Computed values

crystal & space group & system & theory & remark & result & experimental value \\
\hline
Ba2(BH4)Br3 & R3m & - & r²SCAN+rVV10 & - & V/N 21.8 Å3/atom & - \\
NaTlBa2Te4 & I-42m & - & r²SCAN+rVV10 & - & V/N 34.6 Å3/atom & - \\
Y2(CN2)3 & C2/m & - & r2SCAN & - & formation energy -0.92 eV/atom & - \\
Hf3ZrHg5 & I4mm & - & PBEsol, at 300 K with vibrations & - & atomic volume at 300 K with phonon contributions (PBEsol) 20.49 Å3/atom & - \\
InGeTe3 & R-3 & - & an independent-particle absorption spectrum (r²SCAN, shifted to HSE06's gap) & - & high-frequency dielectric constant ε∞ in the independent-particle approximation 12.76; variation of the optical absorption onset with polarisation 0.01 eV; calculated absorption onset relative to the band gap 0.35 eV & - \\
tetragonal HfH2 & - & - & r2SCAN & - & formation energy -0.53 eV/atom & formation enthalpy = -132.7 kJ/mol \\
Ca5Cu2H14 & I4/mmm & - & PBEsol & - & formation energy -0.45 eV/atom & - \\
LiNi2Ga3 & P6/mmm & - & r2SCAN & - & K0 96 GPa & - \\
Be18NbWO22F3 & P1 & - & r2SCAN & - & V/N 8.1 Å3/atom & - \\
Li2Zr(CN2)3 & R-3c & - & r²SCAN+D4 & - & crystal density 2.73 g/cc; signed distance to the hull of all other phases (positive above) -3 meV per atom & - \\
LuHfPb & P4/nmm & - & PBEsol with the coupling to phonons & - & electronic specific heat coefficient γ 5.08 mJ/(mol K²) & - \\
GaSi2N2 & P-3m1 & - & r²SCAN+rVV10 & - & crystal density 3.70 g/cc; signed distance to the hull of all other phases (positive above) 315 meV per atom; E_coh per atom 5.08 eV/atom; total density of states (TDOS) at EF 0.13 per eV per atom & - \\
Mg3V2O8 & Cmce & - & r2SCAN & - & formation energy -2.84 eV/atom & - \\
β-V2O5 & P2_1/m & - & r²SCAN+rVV10 & without LO-TO splitting & maximum zone-center phonon frequency (no LO-TO splitting) 1100 cm^-1 & highest zone-centre phonon = 1017 cm⁻¹ (powder, Raman spectroscopy) \\
TlTh2Te6 & Immm & - & r²SCAN+rVV10 & - & net magnetization 0.00 μB/atom & - \\
NaMo3S3 & C2/m & - & r²SCAN+rVV10 & - & crystal density 4.79 g/cc; signed distance to the hull of all other phases (positive above) 39 meV per atom; E_coh per atom 4.88 eV/atom; total density of states (TDOS) at EF 0.05 per eV per atom & - \\
KTlTe2 & P6_3/mmc & - & r²SCAN+rVV10 & - & crystal density 5.32 g/cc; signed distance to the hull of all other phases (positive above) 59 meV per atom; E_coh per atom 2.68 eV/atom & - \\
SnS & Ama2 & - & rev-vdW-DF2 & - & net magnetization 0.00 μB/atom & - \\
Ho2BeO3(CO3) & R32 & - & r2SCAN & - & V/N 12.2 Å3/atom & - \\
Sr4SnTe5 & Imm2 & gap: HSE06, wavelength: 589, thickness: 500 & r²SCAN with independent particles and HSE06's gap & - & variation of the optical absorption onset with polarisation 1.40 eV; absorption coefficient at 589 nm 13.41 per μm; theoretical maximum solar cell efficiency for a film 500 nm thick 32.9 %; high-frequency dielectric constant ε∞ in the independent-particle approximation 7.71 & - \\
Pb5Po3Se2 & R-3m & - & r²SCAN+rVV10 & - & crystal density 9.13 g/cc; signed distance to the hull of all other phases (positive above) 18 meV per atom; E_coh per atom 3.28 eV/atom & - \\
InTe & Cmc2_1 & - & r2SCAN & - & V/N 37.9 Å3/atom & InTe (Fm-3m): volume = 29.22 Å³/atom (diffraction) \\
HfZrN2Se & P-6m2 & temperature: 300 & r2SCAN & - & largest eigenvalue of κ_lat (r2SCAN, phonon BTE, T = 300 K) 16.99 W/(m·K); isotopically pure average lattice thermal conductivity at 300 K (r2SCAN, BTE) 13.78 W/(m·K); fractional four-phonon contribution to the inverse lifetime of heat-carrying phonons at 300 K from Boltzmann transport theory at the r2SCAN level 5 %; phonon mean free path at 50% cumulative lattice thermal conductivity at 300 K (BTE, r2SCAN) 33.8 nm & - \\
NbW2B4 & Immm & - & PBEsol with the coupling to phonons & - & electronic specific heat coefficient γ 7.92 mJ/(mol K²) & - \\
TiNb4MoSn2 & P-4m2 & - & PBEsol & - & logarithmic average phonon frequency ω_log 14.6 meV; London magnetic penetration depth of the defect-free crystal 111 nm; intrinsic coherence length ξ0 4 nm; relative spread of the superconducting gap Δk across the Fermi surface 41 %; twice the first moment of the Eliashberg function α²F(ω) 481 meV² & - \\
Ti2NbO2N3 & Cmcm & - & PBEsol & - & static dielectric constant 52.8 & - \\
ordered Y2Se1.5S1.5 & R32 & - & PBEsol, quasi-harmonic to first order & - & PBEsol coefficient of linear thermal expansion (CLTE) at 300 K, averaged over the three axes 6.1 ppm/°C; average linear thermal expansion coefficient from 300 to 1000 K calculated with PBEsol 6.6 ppm/°C; PBEsol Grüneisen parameter γ at 300 K 0.85 & - \\
SrCa3Pd & Aem2 & - & r2SCAN & - & formation energy -0.24 eV/atom & - \\
HBO2 & Cc & - & r²SCAN+rVV10 & - & crystal density 2.70 g/cc; signed distance to the hull of all other phases (positive above) 47 meV per atom; E_coh per atom 5.57 eV/atom & HBO2 (cubic, P-43n): density = 2.487 g/cm³ (single crystal) \\
NbOsSb & F-43m & - & r2SCAN & - & V/N 19.9 Å3/atom & - \\
CuAuSn & Pnma & - & r2SCAN & - & crystal density 11.40 g/cc; E_coh per atom 3.60 eV/atom; total density of states (TDOS) at EF 0.29 per eV per atom & - \\
Li3Cu4S4 & P2/m & - & r²SCAN+rVV10 & - & smallest eigenvalue of the plasma frequency tensor 0.76 eV; solar absorptance of a flat surface 71 %; Q_LSP (−ε′/ε″) at 633 nm 0.00; optical reflectivity at a wavelength of 633 nm 19 % & - \\